First-principles data

PtCoOSe (R3m, rhombohedral), -1.5% [11-20] uniaxial strain by CHGNet 0.3.0 (machine-learned potential) => total energy per atom referenced to zero strain 0.316 meV atom⁻¹, σ (uniaxial, tension positive) -0.360 GPa
Y2Sc2InN5 (R3m, rhombohedral), -2.25% strain along the [0001] axis, no transverse cell relaxation by DFT-PBEsol => conduction-band effective mass 0.34 m0
TiBiFe2O6 (R3, rhombohedral), pressurized to 3 GPa by DFT-PBE => average DOS within approximately ±0.2 eV of the Fermi level 0.742 states/eV per atom, max. atomic spin moment ms 3.592 μB
TiMoS2Te2 (P-6m2, hexagonal), ε_biax = +0.75% in the (0001) plane by PBE+D3(BJ) => net spin moment 0.0 Bohr magnetons per atom
Sb2RuFeO6 (Pmm2, orthorhombic) by DFT-r2SCAN => theoretical bandgap energy 0.0 eV
BaVBi2 (I4/mmm, tetragonal) by DFT-r2SCAN (remark: doubtful: it includes the strain energy of another functional's geometry) => E_f -0.4 eV/atom
Sr2ZrNbO6 (P4/mmm, tetragonal), initial structure: P4/mmm by DFT-r2SCAN => average DOS within approximately ±0.2 eV of the Fermi level 0.228 states/eV per atom
HfTiCu2Ge2 (I4mm), +1.2% biaxial strain in the (110) plane by DFT-PBEsol => average DOS within approximately ±0.2 eV of the Fermi level 0.329 states/eV per atom, total energy per atom referenced to zero strain 4.481 meV atom⁻¹, mean in-plane normal stress in the tension-positive convention 4.119 GPa
RbYAl8 (C2/m, monoclinic), ε_biax = +1.5% in the (010) plane by rev-vdW-DF2 => average DOS within approximately ±0.2 eV of the Fermi level 0.281 states/eV per atom
CoPt2Ni (Cmmm, orthorhombic), ε_biax = -0.75% in the (100) plane by PET-OMat-S (machine-learned potential) (remark: not the ground state) => total energy per atom referenced to zero strain 1.724 meV atom⁻¹, mean in-plane normal stress in the tension-positive convention -2.785 GPa
ordered Sn0.625Ge0.375O (Imm2, orthorhombic), ε_biax = +0.75% in the (001) plane by rVV10 => conduction-band effective mass 0.31 m0
ReMoS2Se2 (P3m1, trigonal) by DFT-PBE (remark: doubtful: it includes the strain energy of another functional's geometry) => E_f -0.5 eV/atom
wurtzite cadmium(II) sulfide, -1% [11-20] uniaxial strain by DFT-PBEsol => lowest ω_opt(Γ) (< 0 if imaginary) 42.23 cm-1
La2TiBiO6 (P4/mmm, tetragonal) by DFT-PBEsol (remark: doubtful) => average DOS within approximately ±0.2 eV of the Fermi level 0.517 states/eV per atom
ordered CdTe0.75Se0.25 (P-43m, cubic) by revTPSS => V/N 34 Å³/atom
rutile nickel difluoride by PET-OMat-S (machine-learned potential) => shear modulus (VRH average) 45.59 GPa, Young's modulus (Voigt–Reuss–Hill average) 120.1 GPa, Poisson's ratio (Hill) 0.317, longitudinal sound velocity vl (polycrystalline) 6.046 km s⁻¹, polycrystalline transverse sound velocity 3.131 km s⁻¹, Debye temperature (elastic) 462.2 K; vs experimental value: shear modulus 45.9 GPa, Poisson's ratio 0.331 (rutile, 300 K, Hill average from single-crystal elastic constants, ultrasonic pulse), longitudinal speed of sound 6.147 km/s (rutile, 300 K, isotropic Hill average from single-crystal elastic constants, ultrasonic pulse), transverse speed of sound 3.088 km/s (rutile, 300 K, isotropic Hill average from single-crystal elastic constants, ultrasonic pulse), Debye temperature 459 K (single crystal, from elastic constants)
GaAl2P3 (Cc, monoclinic), ε_biax = +2.4% in the (010) plane by HSE06@PBE => theoretical lowest direct bandgap 2.724 eV
ordered Sn0.75Ge0.25O2 (I-42m, tetragonal), ε_biax = +2.4% in the (001) plane by rigid-ion Morse (force field) => V/N 12 Å³/atom
SiTa (I-4m2, tetragonal) by DFT (LDA) => V/N 16 Å³/atom
BST 50/50 (BaSrTi2O6) (P4/mmm, tetragonal), +1.5% [001] uniaxial strain by PET-OMAD-S (machine-learned potential) => lowest ω_opt(Γ) (< 0 if imaginary) -203.7 cm-1
MgZnCu (Imma, orthorhombic), +1.2% [100] uniaxial strain by DFT (LDA) => unit-cell parameter a 4.969 Å, b-axis lattice constant 4.955 Å, unit-cell edge length c 6.885 Å, ρ 6.003 g/cm3, avg. NN distance rNN 2.585 Å, shortest Mg–X distance (X in the first shell) 2.839 Å
CdZnSSe (P3m1, trigonal), ε_biax = -1% in the (0001) plane by PET-OMAD-S (machine-learned potential) => V/N 23 Å³/atom
TaWSe4, sheet, +2.25% in-plane biaxial strain by DFT-PBE => average DOS within approximately ±0.2 eV of the Fermi level 0.488 states/eV per atom
Li4CaB2O6 (Pnnm), +1.5% biaxial strain in the (100) plane by HSE06@PBE => theoretical lowest direct bandgap 6.362 eV
barium hexafluorostannate (BaSnF6) (R-3, rhombohedral), ε_biax = -0.75% in the (0001) plane by DFT-r2SCAN => conduction-band effective mass 0.65 m0
ordered Sn0.25Si0.75O2 (C2, monoclinic), ε_biax = -2% in the (001) plane by PET-OMat-S (machine-learned potential) => V/N 16 Å³/atom
Ta2HfNbCo6Al2 (P3m1) by MACE-MPA-0 (machine-learned potential) => lowest ω_opt(Γ) (< 0 if imaginary) 49.76 cm-1
Ba2PbSnO6 (I4/m, tetragonal), pressurized to 6 GPa by DFT-PBE => theoretical bandgap energy 0.4 eV
alpha-germanium(IV) nitride by DFT-r2SCAN => unit-cell parameter a 8.223 Å, unit-cell edge length c 5.946 Å, ρ 5.225 g/cm3, avg. NN distance rNN 1.834 Å; vs experimental value: a = 8.202, c = 5.941 Å (powder), density 5.25 g/cm³ (α)
GeSi2O6 (C222, orthorhombic), +2% [010] uniaxial strain by PBE0@PBE => theoretical lowest direct bandgap 7.334 eV
ordered Ge0.5625Si0.4375 (Pm, monoclinic) by GFN1-xTB (tight binding) => V/N 23 Å³/atom
CuInSn2P4 (I-4, tetragonal), +2.4% [001] uniaxial strain by DFT-PBEsol => unit-cell parameter a 5.647 Å, unit-cell edge length c 11.66 Å, ρ 4.820 g/cm3, avg. NN distance rNN 2.378 Å, shortest P–X distance (X in the first shell) 2.280 Å, longest center-to-vertex distance in the P coordination polyhedron 2.552 Å